Calculated properties

Au3 Pt4 Sn1 (I4/mmm, tetragonal) | LDA | DOS within ~0.2 eV of EF 0.380 states/eV per atom
Cs2CdZnF6 (P4/mmm), P4/mmm order with 67% unlike pairs | PBEsol | volume 16.3 Å3/atom
La2 Mg1 (I4/mmm, tetragonal) | HSE06 | DOS within ~0.2 eV of EF 0.885 states/eV per atom | average Fermi velocity 4.547 10⁵ m/s
Ru1 Ti3 Zn2 (P4/mmm, tetragonal) | BLYP (remark: doubtful: it includes the strain energy of another functional's geometry) | ΔEf -0.34 eV per atom
wurtzite-derived Mg₂PN₃, (100) plane strained biaxially by +2.4%, remaining dimensions unchanged | PBEsol | me* 0.37 mₑ
Ge2 O3 (Pnma, orthorhombic) | r2SCAN+rVV10 | ΔEf -1.53 eV per atom
Ga6Te2Se3S (P3m1) | r2SCAN+D3(BJ) | compression modulus 31 GPa
Rh1 Ta1 (P2₁/m, monoclinic) | r2SCAN+rVV10 | volume 15.7 Å3/atom
CsGeO6Cl (P312), +1.6% uniaxial strain along [11-20] | r2SCAN0 | calculated energy gap 5.19 eV
Hg2Zn3S2Te3 (R3m), +3% uniaxial strain along [1-100], other dimensions held | N12 | strain energy per atom 4.100 meV atom⁻¹ | tension-positive uniaxial stress 1.679 GPa
C1 Ge1 Si6 Sn4 (P1, triclinic), under biaxial strain of -1% in the (010) plane | PET-MAD-S 1.6 (machine-learned potential) | volume 22.1 Å3/atom
As1 Bi1 Te1 (Pnma, orthorhombic) | HSE06 (remark: doubtful: it includes the strain energy of another functional's geometry) | ΔEf -0.05 eV per atom
Ge2 Ni2 U1 (I4/mmm, tetragonal) | PBEsol | ΔEf -0.39 eV per atom
BiVO3 (R3c) | PBEsol | magnetization M 0.40 μB per atom
Ge2 Mn3 Pb1 (P6/mmm, hexagonal) | PBEsol (remark: without LO-TO splitting) | highest-frequency Γ mode without LO–TO splitting 313 cm-1
Al1 In1 Pd2 Ta2 (P4̄m2, tetragonal) | r2SCAN (remark: doubtful) | me* 0.38 mₑ
B2 Ti1 (P6/mmm, hexagonal), in the CrB₂ lattice | PET-OMat-S (machine-learned potential) | Voigt–Reuss–Hill shear modulus 338.0 GPa | polycrystalline Young's modulus (Hill) 788.5 GPa | elastic stiffness coefficient c11 835.1 GPa | elastic stiffness coefficient c12 152.7 GPa | elastic stiffness coefficient c13 208.5 GPa | elastic stiffness coefficient c33 735.1 GPa [observed: unstrained B2 Ti1 (C32 hexagonal, P6/mmm): Young's modulus 540 GPa; unstrained B2 Ti1 (P6/mmm): shear modulus 230 GPa (300 K), C12 48.98 GPa (single crystal, 300 K), C13 95.25 GPa (single crystal, 300 K), C33 440 GPa (single crystal); unstrained B2 Ti1 (hexagonal, P6/mmm): C11 690 GPa (single crystal, 298 K)]
Ag1 Ir2 Mo4 Pt1 (Pmm2, orthorhombic) | SevenNet-0 (machine-learned potential) (remark: without LO-TO splitting) | highest-frequency Γ mode without LO–TO splitting 195 cm-1
Rh1 Ti1 (P4/mmm, tetragonal), uniaxial [001] strain of +3%, laterally clamped | PBEsol | average Fermi velocity 3.504 10⁵ m/s | strain energy per atom 10.40 meV atom⁻¹ | tension-positive uniaxial stress 8.180 GPa
N (P1̄, triclinic), ε_[010] = +1.5%, uniaxial | LDA | me* 1.34 mₑ
cubic CaVO₃ | PBEsol (remark: doubtful: the k-mesh, or the interpolation on it, may be too coarse) | magnetization M 0.05 μB per atom
Ba2NiPtO6 (P3m1) | LDA+U (remark: doubtful) | calculated energy gap 1.02 eV
As2 Ge2 Te5 (P3̄m1, trigonal), ε_[0001] = +1%, uniaxial | r2SCAN+rVV10 | strain energy per atom 0.250 meV atom⁻¹ | tension-positive uniaxial stress 0.339 GPa
α-O (C2/m, monoclinic), under biaxial strain of -1.5% in the (100) plane | rVV10 (remark: doubtful) | hole eff. mass (directional harmonic avg.) 4.519 mₑ
Cd1 O4 Sn2 Zn1 (Imm2, orthorhombic) | AK13 | hole eff. mass (directional harmonic avg.) 1.150 mₑ
Re1 S1 Te1 (P6₃mc, hexagonal) | optB88-vdW | lowest optical phonon frequency at Γ (imaginary shown as negative) 25.54 cm-1
Cd1 Cr1 I1 O6 (P3̄1c, trigonal), ferromagnetic configuration | PBEsol (remark: doubtful: differences from other cells or methods may come from unequal k-meshes, smearings or other settings) | maximum spin magnetic moment on a single atom 2.159 Bohr magnetons
Fe1 H2 O2 (C2/m, monoclinic) | rev-vdW-DF2 (remark: not the ground state) | magnetization M 0.00 μB per atom
As2 In7 P5 (I4̄m2, tetragonal), under biaxial strain of +4.5% in the (100) plane | HSE06 | calculated energy gap 0.34 eV
NbPtCu4 (F-43m), +3.6% biaxial strain in the (001) plane | r2SCAN | volume 13.4 Å3/atom
EuAgGa3 (I4mm) | SCAN+rVV10 (remark: not the ground state) | magnetization M 1.39 μB per atom
Pb2SeTe, sheet | GW (G₀W₀@r2SCAN) | calculated energy gap 1.85 eV